compound & symmetry & system & functional & minimum direct gap from r²SCAN-based G₀W₀ [eV] & G₀W₀/r²SCAN gap difference E$_g$(direct) − E$_g$(fundamental) [eV] & expt. \\
\hline
Li$_2$ZnGeO$_4$ (lithium zinc orthogermanate) & Pc, No. 7 & - & G0W0 from r2SCAN & 6.19 & 0.00 & - \\
Be$_7$Al$_2$S$_{10}$ & C2, No. 5 & - & G0W0 from r2SCAN & 4.03 & 0.18 & - \\
CaLa3ON3 & I-43m & - & G0W0 from r2SCAN & 1.32 & 0.00 & - \\
RbMgSF & P6$_3$mc, No. 186 & start: r²SCAN & G0W0 from r2SCAN & 5.99 & 0.00 & - \\
ordered Ge$_{0.8}$Si$_{0.2}$ & I4$_1$/a, No. 88 & start: r²SCAN & G0W0 from r2SCAN & 1.59 & 0.46 & Ge0.8Si0.2 (hexagonal (lonsdaleite, 2H) random alloy, P63/mmc): band gap = 0.57 eV (nanostructure, 4 K, photoluminescence) \\
Sr$_2$GaNbO$_6$ & I4/m, No. 87 & - & G0W0 from r2SCAN & 5.46 & 0.00 & band gap = 3.8 eV (powder, diffuse reflectance) \\
LiTaOF$_4$ & Cc, No. 9 & - & G0W0 from r2SCAN & 7.67 & 0.01 & - \\
SrHg(SCN)4 & I222 & start: r²SCAN & G0W0 from r2SCAN & 4.33 & 0.12 & - \\
NaVWO6 & Cm & start: r²SCAN & G0W0 from r2SCAN & 5.13 & 0.00 & - \\
HgPt$_4$S$_5$ & C2/c, No. 15 & start: r²SCAN & G0W0 from r2SCAN & 1.82 & 0.02 & - \\
LaZnPO & P3m1, No. 156 & - & G0W0 from r2SCAN & 2.55 & 0.26 & LaZnPO (P4/nmm): band gap = 1.5 eV (approximate) \\
RbHTeO3 & P1 & - & G0W0 from r2SCAN & 6.37 & 0.11 & - \\